Computed values

Compound, Symmetry, Theory, Volume per atom [Å^3/atom], measured
SiSeS, P21/c, r²SCAN+rVV10, 25.0, -
AlMgO4Sc, No. 11, r²SCAN+rVV10, 10.7, -
fcc Y, Fm-3m, r²SCAN, 33.2, Y (P63/mmc): volume = 33.01 Å³/atom (diffraction)
orthorhombic copper germanate, No. 51, r²SCAN+U+rVV10, 11.6, volume = 11.95 Å³/atom (diffraction)
BaCaP2Sr, No. 36, r²SCAN+rVV10, 31.3, -
HgSe2Tl2, No. 55, rev-vdW-DF2, 30.6, -
P4SiSnZn2, No. 82, r²SCAN, 20.7, -
AlBiCl4Se, No. 82, r²SCAN+rVV10, 28.3, volume = 28.73 Å³/atom (diffraction)
Ca3O12RaTi4, No. 123, r²SCANh, 11.8, -
SrPd3O6, Cmmm, HSE06, 11.9, -
C2Sc2Ta, No. 164, r²SCAN, 14.4, -
AlB6V2, No. 191, r²SCAN, 8.0, -
Mo4Ta, No. 139, r²SCAN, 16.1, -
AsHo4S3, No. 221, r²SCAN, 21.4, -
Lu3AlO6, P21/m, r²SCAN+rVV10, 12.3, -
Ba2I2O2Zn, No. 12, HSEsol, 26.8, -
C2NiTh2, No. 139, r²SCAN, 17.5, -
Ba4Rh3C5, C2/m, r²SCAN, 21.3, -
O4Sn2Ti, No. 135, r²SCAN, 15.4, -
MgRu4Si3, No. 123, r²SCAN, 12.7, -
LaMo5O8, No. 14, r²SCAN, 11.6, -
Ca3MoO6, No. 14, r²SCAN+rVV10, 12.6, -
NaMnVO4, Pnma, r²SCAN+U, 12.4, "volume = 12.49 Å³/atom (293 K, diffraction)"
O6PtSr4, No. 167, r²SCAN, 14.8, volume = 14.81 Å³/atom (diffraction)
CoFeHo, No. 74, r²SCAN+rVV10, 15.6, -
Bi4STe5, No. 166, r²SCAN+rVV10, 33.6, -
O8TiW2, No. 12, r²SCAN+rVV10, 13.3, -
Li3Sn4Zn2, No. 194, r²SCAN, 21.6, "volume = 21.82 Å³/atom (293 K, diffraction)"
perovskite CaCrO3, -, r²SCAN, 10.4, -
Br6CsMo, No. 166, r²SCAN+U+rVV10, 33.1, -
monoclinic CuMnO2, -, r²SCAN+U, 11.6, volume = 11.38 Å³/atom (diffraction)
S2Tc3Tl2, No. 12, r²SCAN+rVV10, 19.1, -